Computed values

ScSiS (P4/nmm); r2SCAN; energy of formation -1.29 eV per atom
chalcopyrite CuAlSe2; r2SCAN; volume 21.6 Å³ per atom [observed: volume 21.54 Å³/atom (diffraction)]
hexagonal CaAgPb (P-62m, hexagonal); PET-OMAD, quasi-harmonic to first order (on a structure that the potential relaxed and DFT didn't); mean linear thermal expansion at 300 K by a learned potential 28.5 10⁻⁶/K; mean Grüneisen parameter at 300 K by a learned potential 2.71; thermal expansion along a at 300 K by a learned potential 9.3 10⁻⁶/K; thermal expansion along b at 300 K by a learned potential 9.3 10⁻⁶/K; thermal expansion along c at 300 K by a learned potential 66.9 10⁻⁶/K
cubic ZrAu2Zn (Fm-3m, cubic); r2SCAN; net moment 0.00 μB per atom
cubic LiPdAuZn (F-43m, cubic); r2SCAN; net moment 0.00 μB per atom
hexagonal Hf3Zr3CoTe2 (P-62m, hexagonal); r2SCAN+rVV10; spin polarisation of the current, negative for the minority spin 0.0 %; root-mean-square Fermi velocity 3.86 10⁵ m/s; lowest plasma frequency of any direction 1.57 eV; resistivity times mean free path 18.1 10⁻¹⁶ Ω m²; resistivity times mean free path, along the best axis 7.2 10⁻¹⁶ Ω m²; resistivity times mean free path, along the worst axis 73.5 10⁻¹⁶ Ω m²
orthorhombic ScZr2TcGe2 (Immm, orthorhombic); r2SCAN; calculated band gap 0.00 eV
orthorhombic HfZrPdN (Cmcm, orthorhombic); r2SCAN; lowest plasma frequency of any direction 3.27 eV; highest plasma frequency of any direction 4.49 eV; resistivity times mean free path 12.4 10⁻¹⁶ Ω m²; resistivity times mean free path, along the best axis 9.7 10⁻¹⁶ Ω m²; resistivity times mean free path, along the worst axis 15.1 10⁻¹⁶ Ω m²; root-mean-square Fermi velocity 3.18 10⁵ m/s
rhombohedral NaHSe (R3m, rhombohedral); r2SCAN; hole mass in the heaviest direction 1.95 mₑ; holes' distance to the next band at their edge 0.00 eV; electrons' least distance to the next band, among the states near their edge 3.40 eV; holes' least distance to the next band, among the states near their edge 0.00 eV
cubic Cs2NaRhCl6 (Fm-3m, cubic); HSE06; calculated band gap 3.04 eV
CaNiSi2 (Cmcm); r2SCAN+rVV10; highest plasma frequency of any direction 5.65 eV; difference between the highest and the lowest plasma frequency 1.80 eV
monoclinic CsNH2 (P21/m, monoclinic); HSE06; calculated least direct gap 3.43 eV
tetragonal LiNbO2F2 (I-4m2, tetragonal); r2SCAN+rVV10; net moment 0.00 μB per atom
Cs4CdP2 (R-3m); Slack's formula on r2SCAN+rVV10's elastic constants; lattice thermal conductivity at 300 K by Slack's formula 0.4 W/(m K)
orthorhombic TaO(PO4) (Ama2, orthorhombic); G0W0 with spin-orbit coupling; calculated band gap 5.92 eV
hexagonal ScAuSi (P-6m2, hexagonal); r2SCAN; mean absorption of a small sphere in water from 400 to 700 nm 11.5 μm² per μm³